Calculated properties

Sc3Ga2AlN6 (Cm) by SevenNet-l3i5+D3(BJ) (machine-learned potential) → VRH shear modulus G 114.0 GPa, VRH Young's modulus 288.9 GPa
monoclinic ordered Sn$_{0.5}$Si$_{0.5}$O$_{2}$ (P2) by MACE-MPA-0 (machine-learned potential) → VRH shear modulus G 19.13 GPa, VRH Young's modulus 48.49 GPa
trigonal tellurium (P3$_{1}$21) by PET-MAD-S 1.6 (machine-learned potential) → VRH shear modulus G 8.07 GPa, VRH Young's modulus 21.02 GPa, C$_{11}$ 22.54 GPa, C$_{12}$ 8.96 GPa, C$_{13}$ 17.65 GPa, C$_{33}$ 45.13 GPa; vs measured: shear modulus = 16 GPa (trigonal), Young's modulus = 39 GPa, C11 = 32.57 GPa (single crystal), C12 = 9 GPa (single crystal, 293 K, ultrasonic), C13 = 26 GPa, C33 = 72.2 GPa (trigonal, single crystal)
tetragonal CaMnSO$_{2}$ (P4/mmm) by PET-OMat-S (machine-learned potential) → VRH shear modulus G 43.25 GPa, VRH Young's modulus 111.0 GPa, max. Γ phonon freq. (computed cell) 606.6 cm-1, Poisson's ratio (Voigt–Reuss–Hill average) 0.284, longitudinal wave speed c$_{L}$ in a polycrystal 6.298 km/s, v$_{t}$ (polycrystal) 3.461 km/s
monoclinic lithium cuprate (C2/c) by SevenNet-0 (machine-learned potential) → VRH shear modulus G 24.55 GPa, VRH Young's modulus 64.88 GPa, max. Γ phonon freq. (computed cell) 547.4 cm-1, configurational energy (Immm ordering taken as zero) 116.3 meV per atom
tetragonal Fe$_{2}$CoNi (I-4m2) by PET-OMat-S (machine-learned potential) → VRH shear modulus G 41.71 GPa, VRH Young's modulus 115.3 GPa, C$_{11}$ 196.7 GPa, C$_{12}$ 188.3 GPa, C$_{13}$ 131.2 GPa, C$_{33}$ 188.7 GPa
NaCl-type potassium fluoride by LDA → VRH shear modulus G 21.20 GPa, VRH Young's modulus 54.77 GPa, C$_{11}$ 96.85 GPa, C$_{12}$ 17.30 GPa, C$_{44}$ 13.53 GPa, Poisson's ratio (Voigt–Reuss–Hill average) 0.292; vs measured: shear modulus = 16 GPa, Young's modulus = 41 GPa, C11 = 67.06 GPa (single crystal, 240 K), C12 = 15.2 GPa (cubic, single crystal, 295 K), C44 = 12.5 GPa (rocksalt), Poisson's ratio = 0.28
rock-salt lithium chloride by PBE+D3 → VRH shear modulus G 24.77 GPa, VRH Young's modulus 59.88 GPa, C$_{11}$ 62.17 GPa, C$_{12}$ 20.32 GPa, C$_{44}$ 27.72 GPa; vs measured: shear modulus = 19.3 GPa, Young's modulus = 47.97 GPa (NaCl structure, polycrystal, 298 K, Voigt-Reuss-Hill average of single-crystal constants, from single-crystal elastic constants), C11 = 49.27 GPa (B1, single crystal, 298 K, adiabatic), C12 = 22.6 GPa (rock salt, single crystal), C44 = 24.6 GPa (single crystal, 300 K)
cubic Ti$_{3}$Ag (Pm-3m) by MACE-MPA-0 (machine-learned potential) → VRH shear modulus G 17.40 GPa, VRH Young's modulus 49.62 GPa, C$_{11}$ 114.8 GPa, C$_{12}$ 109.3 GPa, C$_{44}$ 45.76 GPa, Poisson's ratio (Voigt–Reuss–Hill average) 0.426
hexagonal NaAuAs (P6$_{3}$/mmc) by PET-MAD-S 1.6 (machine-learned potential) → VRH shear modulus G 13.33 GPa, VRH Young's modulus 36.26 GPa, C$_{11}$ 116.8 GPa, C$_{12}$ 89.03 GPa, C$_{13}$ 14.14 GPa, C$_{33}$ 34.13 GPa
trigonal ordered In$_{0.75}$Al$_{0.25}$N (P3m1) by MACE-MPA-0 (machine-learned potential) → VRH shear modulus G 58.77 GPa, VRH Young's modulus 153.3 GPa, C$_{11}$ 202.1 GPa, C$_{12}$ 91.45 GPa, C$_{13}$ 84.29 GPa, C$_{33}$ 255.2 GPa
monoclinic ordered Sn$_{0.5}$Ge$_{0.25}$Si$_{0.25}$ (Cm) by PET-OMat-S (machine-learned potential) → VRH shear modulus G 32.63 GPa, VRH Young's modulus 80.01 GPa
rhombohedral Sc$_{5}$AlN$_{6}$ (R32) by PET-OMAD-S (machine-learned potential) → VRH shear modulus G 76.06 GPa, VRH Young's modulus 198.1 GPa, Poisson's ratio (Voigt–Reuss–Hill average) 0.302, longitudinal wave speed c$_{L}$ in a polycrystal 8.529 km/s, v$_{t}$ (polycrystal) 4.543 km/s, elastic-constant Debye temperature T$_{D}$ 649.2 K
trigonal Li$_{18}$Ga$_{5}$Si$_{3}$ (P3m1) by PET-OMat-S (machine-learned potential) → VRH shear modulus G 19.71 GPa, VRH Young's modulus 48.72 GPa, C$_{11}$ 60.79 GPa, C$_{12}$ 25.26 GPa, C$_{13}$ 6.04 GPa, C$_{33}$ 80.67 GPa
Zn6SeTe5 (Cmmm) by PET-MAD-S 1.6 (machine-learned potential) → VRH shear modulus G 30.21 GPa, VRH Young's modulus 76.17 GPa, Poisson's ratio (Voigt–Reuss–Hill average) 0.261, longitudinal wave speed c$_{L}$ in a polycrystal 3.727 km/s, v$_{t}$ (polycrystal) 2.120 km/s, elastic-constant Debye temperature T$_{D}$ 247.3 K
wurtzite gallium arsenide by PBEsol+D3(BJ) → VRH shear modulus G 41.82 GPa, VRH Young's modulus 106.1 GPa, C$_{11}$ 138.3 GPa, C$_{12}$ 52.77 GPa, C$_{13}$ 35.99 GPa; vs measured: GaAs (F-43m): shear modulus = 46.6 GPa, Young's modulus = 117 GPa